Crystal	Symmetry	System	Functional	Result	experiment
CeCo2P2	I4/mmm	-	r2SCAN meta-GGA	site magnetic moment (max.) 1.05 Bohr magnetons; net magnetization 0.00 T; absolute DOS spin polarization at EF 0.0 %	-
CaWMoO7	P1	-	HSE06 hybrid DFT	calculated direct band gap 3.58 eV	-
argentic fluoride	I4/mcm	-	DD-r2SCANH with spin-orbit coupling	DD-r2SCANH minimum direct gap minus fundamental gap 0.00 eV	-
Li2AuCl3	R-3m	-	HSE06 hybrid DFT	calculated electronic band gap 4.21 eV	-
yttrium platinum antimonide	F-43m	start: r²SCAN	GW (G0W0 from r2SCAN)	calculated electronic band gap 0.61 eV	band gap = 0.16 eV (high-temperature resistivity)
KNaMn2O4	P21/m	-	r2SCAN+rVV10	magnetic moment 0.00 Bohr magnetons per atom	-
Ba3SrCa2Mo2O12	P-4m2	-	r2SCAN meta-GGA	magnetic moment 0.00 Bohr magnetons per atom	-
Sr2CuO2Br2	I4/mmm	-	r2SCAN+rVV10	energy of exfoliation 19.4 meV/Å^2; non-dispersion part of the exfoliation energy 5.0 meV/Å^2	-
Sr4Fe3ZrO12	Im-3	-	DFT (PBE)	magnetic moment 0.60 Bohr magnetons per atom	-
LaMnFeGe2	I-4m2	-	r2SCAN meta-GGA	volumetric mass density 6.93 g/cc; energy above the lowest-energy combination of other phases 36 meV per atom; cohesive energy Ec 4.45 eV per atom; Fermi-level density of states 0.20 per eV per atom	-
PdGeF8	C2	gap: HSE06, wavelength: 589, thickness: 500	an independent-particle absorption spectrum (r2SCAN, shifted to HSE06's gap)	V-number 24.5	-
Cr3Ni2Si	I41/a	-	r2SCAN+rVV10	calculated electronic band gap 0.00 eV	-